DFT results

- Eu2MnGa8 (P4/mmm): PBE+U length of lattice vector a 4.426 Å, c-axis length 11.44 Å
- WMoSe4, sheet: r2SCAN length of lattice vector a 3.319 Å, unit-cell parameter b 5.749 Å, average nearest-neighbor distance ⟨dNN⟩ 2.532 Å, thickness d from the bottommost to the topmost atom 3.319 Å
- Bi2S3 (Pnma): PBE+D3(BJ) length of lattice vector a 11.12 Å, unit-cell parameter b 3.976 Å, c-axis length 10.95 Å, density 7.049 g/cc, average nearest-neighbor distance ⟨dNN⟩ 2.687 Å, smallest first-neighbour distance of bismuth 2.643 Å; vs measured: a = 11.322 Å (powder X-ray diffraction, on the paper's own axes), density 6.8081 g/cm³ (bismuthinite, stibnite type, 299 K, X-ray diffraction)
- WMo7Ir5Pt3 (Pm), +2% uniaxial strain along [001]: PBEsol length of lattice vector a 6.524 Å, unit-cell parameter b 2.727 Å, c-axis length 13.39 Å, density 16.82 g/cc, average nearest-neighbor distance ⟨dNN⟩ 2.694 Å, smallest first-neighbour distance of molybdenum 2.643 Å
- Ba3HfSn2O9 (P4/mmm): PBEsol length of lattice vector a 4.139 Å, c-axis length 12.35 Å, density 7.627 g/cc, average nearest-neighbor distance ⟨dNN⟩ 2.233 Å, smallest first-neighbour distance of oxygen 2.056 Å, longest O–neighbour distance in the first coordination sphere 2.069 Å
- MnS (I-4m2): PBE length of lattice vector a 3.917 Å, c-axis length 5.384 Å, density 3.497 g/cc, average nearest-neighbor distance ⟨dNN⟩ 2.377 Å, smallest first-neighbour distance of sulfur 2.377 Å, longest S–neighbour distance in the first coordination sphere 2.377 Å; vs measured: MnS (cubic): density 3.99 g/cm³ (298 K)
- Bi7Sb (R3m), +2% uniaxial strain along [0001]: PBE length of lattice vector a 9.081 Å, c-axis length 12.39 Å, density 8.924 g/cc, average nearest-neighbor distance ⟨dNN⟩ 3.059 Å, smallest first-neighbour distance of bismuth 3.024 Å, longest Bi–neighbour distance in the first coordination sphere 3.100 Å
- RuPdNi2Si4 (Pm), +2.25% uniaxial strain along [010]: PBEsol length of lattice vector a 5.473 Å, unit-cell parameter b 3.142 Å, c-axis length 6.043 Å, density 6.986 g/cc, average nearest-neighbor distance ⟨dNN⟩ 2.333 Å, smallest first-neighbour distance of nickel 2.324 Å
- RbGeI3 (Pm-3m): PBEsol length of lattice vector a 5.807 Å, density 4.569 g/cc, average nearest-neighbor distance ⟨dNN⟩ 3.144 Å; vs measured: a = 5.994 Å (diffraction)
- Mg3CdO4 (Pm-3m), at 6 GPa: PBEsol length of lattice vector a 4.343 Å, density 5.053 g/cc, average nearest-neighbor distance ⟨dNN⟩ 2.172 Å, smallest first-neighbour distance of magnesium 2.172 Å, longest Mg–neighbour distance in the first coordination sphere 2.172 Å, relative volume variation -3.526 %
- PtPd4CoSi3 (Pm): PBEsol length of lattice vector a 6.378 Å, unit-cell parameter b 3.392 Å, c-axis length 6.452 Å, density 10.40 g/cc, average nearest-neighbor distance ⟨dNN⟩ 2.413 Å, β angle of the conventional unit cell 119.1 deg
- InGaPAs (Pmm2): PBE length of lattice vector a 4.111 Å, unit-cell parameter b 4.138 Å, c-axis length 5.880 Å, density 4.821 g/cc, average nearest-neighbor distance ⟨dNN⟩ 2.486 Å, smallest first-neighbour distance of arsenic 2.497 Å